First-principles data

Compound; Space group; System; Functional; Remark; Result; measured
β-PbF2; -; -; MS2; -; bulk modulus 77 GPa; bulk modulus 61.07 GPa (fluorite, single crystal, 300 K, adiabatic, ultrasonic pulse)
celestine (SrSO4); Pnma; -; PBE; of the electrons alone, at long wavelengths; "refractive index 1.66; birefringence 0.0106"; refractive index 1.622 (celestine), size of the birefringence 0.009 (celestite, single crystal, at 589 nm)
NiPS3; C2/m, No. 12; -; r2SCAN+D4; -; spin moment of Ni 1.39 μB; ordered moment 1.05 μB (for Ni, by neutron diffraction)
tetragonal CsPb2Br5; I4/mcm, No. 140; -; MS2; -; "lattice constant a 8.451 Å; lattice constant c 15.677 Å"; a = 8.493, c = 15.179 Å (layered tetragonal, single crystal, 300 K, single-crystal XRD)
ilmenite NaBiO3; R-3; -; PBEsol; -; calculated least direct gap 1.38 eV; -
α-Sr3(PO4)2; R-3m; -; LDA; -; "lattice constant a 5.293 Å; lattice constant c 19.469 Å"; a = 5.378, c = 19.754 Å (diffraction)
LaPd2As2; I4/mmm; -; HSEsol; -; "lattice constant a 4.301 Å; lattice constant c 10.193 Å"; -
Tl2Hg3S4; C2/c, No. 15; -; BLYP; it relaxed far from the starting structure; "lattice constant a 13.164 Å; lattice constant b 6.839 Å; lattice constant c 16.461 Å; cell angle β 111.74 degrees"; -
cotunnite-type CaH2; -; -; r2SCAN; -; calculated band gap 3.51 eV; -
orpiment (As2S3); -; r2SCAN+rVV10 optimized structure; r2SCAN0; -; calculated band gap 3.58 eV; band gap 2.7 eV (monoclinic alpha (orpiment), optical absorption)
α-NiS; -; -; r2SCAN0; -; volume 14.8 Å³ per atom; volume 13.60 Å³/atom (diffraction)
NdB6; Pm-3m, No. 221; -; rev-vdW-DF2; -; volume 10.0 Å³ per atom; volume 10.05 Å³/atom (diffraction)
spinel MnCr2S4; Fd-3m, No. 227; -; RPBE; -; lattice constant a 10.199 Å; a = 10.06 Å (spinel)
KH; Fm-3m; -; HSEsol; -; calculated least direct gap 4.35 eV; -
kagome FeGe; -; -; r2SCAN; in its own antiferromagnetic order; magnetic moment 0.00 μB per atom; FeGe (P213): net moment 0.5 μB/atom (on a bulk sample)
Ag2WO4; Pnn2, No. 34; -; HSE06; the highest polar mode's; TO phonon at Γ 916 cm⁻¹; -